First-principles data

CoRu2 (space group P-3m1) / PW91 / magnetic moment 0.39 μB/atom
ReHfS2Se2 (space group P3m1), -1.5% (0001) biaxial strain / PBE+D3(BJ) / density of states within about 0.2 eV of the Fermi level 0.573 states/eV per atom / energy relative to the unstrained cell 6.582 meV/atom / mean in-plane stress, positive in tension -3.262 GPa
Ni2Co2Si7Ge (space group Fmm2) / r2SCAN / formation energy -0.37 eV/atom
RuV2WO10 (space group Pmn21), +2% biaxial strain in the (001) plane / r2SCAN (remark: doubtful: the average over energy may be far from the value at the Fermi level itself, and can even change the other way) / density of states within about 0.4 eV of the Fermi level 0.231 states/eV per atom
LaLuO3 (space group P3m1), +0.75% biaxial strain in the (0001) plane / PW91 / volume 15.0 Å³/atom
ordered Hf0.25Zr0.75O2 (space group Pmm2), ε_[010] = -0.8%, uniaxial / PBEsol / lattice constant a 3.596 Å / lattice constant b 7.098 Å / lattice constant c 5.169 Å / density 7.303 g/cm³ / mean distance to the nearest neighbour 2.067 Å / shortest distance from O to its first shell of neighbours 2.055 Å
Au3RbSe2 (space group P-3m1), +3.6% (0001) biaxial strain / PBEsol / volume 28.5 Å³/atom [lab value: unstrained Au3RbSe2 (P-3m1): volume 28.17 Å³/atom (diffraction)]
3C-GeC, -2% (001) biaxial strain / revPBE+D3(BJ) / calculated smallest direct gap 4.405 eV